Computed values

According to r²SCAN, TaNiSi [F-43m] (+1% biaxial strain in the (001) plane) (remark: doubtful) has a phonon-limited basal-plane resistivity at 300 K of 73.03 μΩ·cm, a ρ_c (phonon-limited, 300 K) of 69.66 μΩ·cm, an EPC constant λ of 1.175 and an average distance an electron travels between collisions at 300 K of 1.482 nm.

At the PBEsol level, tetragonal GeHf2 [I4/mcm] shows a phonon-limited basal-plane resistivity at 300 K of 34.00 μΩ·cm, a ρ_c (phonon-limited, 300 K) of 12.72 μΩ·cm, an EPC constant λ of 0.258 and an average distance an electron travels between collisions at 300 K of 9.062 nm. When it is measured, the resistivity is 40 μΩ cm (polycrystal, 293 K, four-probe).

At the PBEsol level, tetragonal PdPtZnZr [I-4m2] (remark: doubtful) shows a phonon-limited basal-plane resistivity at 300 K of 36.81 μΩ·cm, a ρ_c (phonon-limited, 300 K) of 113.2 μΩ·cm, an EPC constant λ of 0.232 and an average distance an electron travels between collisions at 300 K of 12.45 nm.

According to r²SCAN, hexagonal AgAl3Ge2La3 [P-62m] has a phonon-limited basal-plane resistivity at 300 K of 146.3 μΩ·cm, a ρ_c (phonon-limited, 300 K) of 222.2 μΩ·cm, an EPC constant λ of 1.061 and an average distance an electron travels between collisions at 300 K of 2.090 nm.

At the r²SCAN level, TiV2C2 [R-3m] shows a phonon-limited basal-plane resistivity at 300 K of 16.68 μΩ·cm, a ρ_c (phonon-limited, 300 K) of 19.93 μΩ·cm, an EPC constant λ of 0.185 and an average distance an electron travels between collisions at 300 K of 12.90 nm.

At the PBEsol level, tetragonal AgAu [P4/nmm] shows a phonon-limited basal-plane resistivity at 300 K of 2.249 μΩ·cm, a ρ_c (phonon-limited, 300 K) of 2.740 μΩ·cm, an EPC constant λ of 0.155 and an average distance an electron travels between collisions at 300 K of 38.40 nm.

At the r²SCAN level, trigonal Ag2In2MgSr [P-3m1] shows a phonon-limited basal-plane resistivity at 300 K of 12.05 μΩ·cm, a ρ_c (phonon-limited, 300 K) of 66.32 μΩ·cm, an EPC constant λ of 0.449 and an average distance an electron travels between collisions at 300 K of 9.938 nm.

According to PBEsol, hexagonal Cu4Sn2Ti3 [P-62m] (remark: doubtful) has a phonon-limited basal-plane resistivity at 300 K of 265.5 μΩ·cm, a ρ_c (phonon-limited, 300 K) of 90.77 μΩ·cm, an EPC constant λ of 0.398 and an average distance an electron travels between collisions at 300 K of 2.100 nm.